Computed values

Crystal, Symmetry, Case, measured, Method, Remark, Result
tetragonal Hf₅Ru₃, P4/mmm, -, -, vdW-DF3-opt1, -, atomic volume 18 Å³/atom
Heusler VFe₂Ga, -, -, -, DFT (PBEsol), without LO-TO splitting, highest optical phonon frequency at Γ 306 cm⁻¹
rhombohedral BaCaTi₂O₆, R3, -, -, DFT (PBEsol), -, computed Eg 3.4 eV
trigonal CoAu₂AgIn, P3m1, -, -, r2SCAN+rVV10, -, density of electronic states g(E) within roughly 0.2 eV on either side of the Fermi level 0.375 states/eV per atom; spin polarisation near the Fermi level -24.10 %; maximum spin magnetic moment on a single atom 1.967 μB
trigonal AlSiCN, P3m1, biaxially strained by +1.2% in the (0001) plane, -, CHGNet 0.3.0+D3(BJ) (machine-learned potential), -, "strain energy Es 3.414 meV atom⁻¹; average in-plane normal stress (+ tensile, − compressive) 4.341 GPa"
AlInWO6, P312, -2% biaxial strain in the (10-10) plane, -, HSE06 hybrid DFT, -, computed Eg 3.7 eV
rhombohedral PbBi₂TiO₆, R3, constrained to the PbBi₂ZrO₆ lattice, -, DFT (PBEsol), -, lowest q = 0 optical phonon frequency ν_opt (minus sign if imaginary) 67.32 cm⁻¹
CaCu2GaGe, I4mm, -, -, r2SCAN meta-GGA, -, atomic volume 17 Å³/atom
hexagonal HgScAu₂Si₂, P-6m2, biaxially strained by +1.5% in the (0001) plane, -, HSE06 hybrid DFT, -, lowest q = 0 optical phonon frequency ν_opt (minus sign if imaginary) 60.92 cm⁻¹
monoclinic Mg₂BeSe₃, Cc, -, -, r2SCAN meta-GGA, -, average electron effective mass 0.39 mₑ
Ti6ZnGa, Pm-3, -, -, PET-OMAD-S (machine-learned potential), -, bulk elastic modulus 114 GPa
cubic Au₃Ga, Pm-3m, -, -, MS2, -, density of electronic states g(E) within roughly 0.4 eV on either side of the Fermi level 0.376 states/eV per atom
monoclinic ZnCd₃SeS₂Te, Cm, -, -, DFT (PBEsol), -, atomic volume 26 Å³/atom
tetragonal Ta₂Mo, P4/nmm, -, -, DFT (PBEsol), -, lowest q = 0 optical phonon frequency ν_opt (minus sign if imaginary) 74.38 cm⁻¹
Na3TaS2Se2, Fmm2, -, -, DFT (PBEsol), -, bulk elastic modulus 23 GPa
Cu4Sn, I4/m, -, -, HSE06 hybrid DFT, -, atomic volume 14 Å³/atom
PtNi5, P-6m2, -0.75% biaxial strain in the (0001) plane, -, DFT (PBEsol), -, a 2.546 Å; lattice constant c 12.18 Å; crystal density 11.86 g/cc; avg. NN distance rNN 2.454 Å; smallest first-neighbour distance of platinum 2.546 Å; d_max from Pt to its first coordination shell 2.649 Å
cubic TaAlCo₄, F-43m, -, -, DFT (PBEsol), -, computed Eg 0.0 eV
hexagonal RuB, P-6m2, -, "a = 2.851, c = 2.855 Å (experimental value quoted from the source's ref. 10)", r2SCAN meta-GGA, -, a 2.858 Å; lattice constant c 2.844 Å; crystal density 9.237 g/cc; avg. NN distance rNN 2.178 Å; minimum distance from Ru to any other atom 2.178 Å
Ru2NiAl3, P-3m1, "+4.5% biaxial strain in the (0001) plane, other dimensions held", -, r2SCAN meta-GGA, without LO-TO splitting, highest optical phonon frequency at Γ 343 cm⁻¹
orthorhombic ordered Ge₀.₇₅Si₀.₂₅, Pmma, -, -, r2SCAN meta-GGA, without LO-TO splitting, highest optical phonon frequency at Γ 405 cm⁻¹
Al4As3Sb, P3m1, -, -, r2SCAN meta-GGA, -, hole effective mass (harmonic mean over directions) 0.287 mₑ
CaGe2Zn2, I4/mmm, -, -, r2SCAN+SOC, -, ΔEf -0.4 eV/atom
wurtzite Si₀.₅Ge₀.₅, P6₃mc, -, -, DFT (PBEsol), -, highest zone-center phonon frequency of the computed cell 404.1 cm⁻¹
Lu6WO12, R-3, -, -, BEEF-vdW, -, ΔEf -3.4 eV/atom
orthorhombic NiSn₄, Fmmm, -, -, HSE12s, -, computed Eg 0.0 eV
tetragonal Li₂HgSiSe₄, I-42m, -, -, r2SCAN meta-GGA, -, hole effective mass (harmonic mean over directions) 1.314 mₑ
rhombohedral HgTiO₃, R-3, -, -, CAM-B3LYP, -, computed Eg 6.1 eV
Ge5Pb3C6, Cm, -, -, WC, doubtful: it includes the strain energy of another functional's geometry, ΔEf 0.8 eV/atom
orthorhombic Cd₂Be₃S₃Se₂, Imm2, -, -, HSEsol, -, atomic volume 19 Å³/atom
tetragonal MgInAlTe₄, I-4, -, -, rev-vdW-DF2, -, computed minimum direct band gap 1.253 eV
alpha-GeTe, R3m, -, GeTe (Fm-3m): volume = 26.81 Å³/atom (diffraction), DFT-LDA, -, atomic volume 26 Å³/atom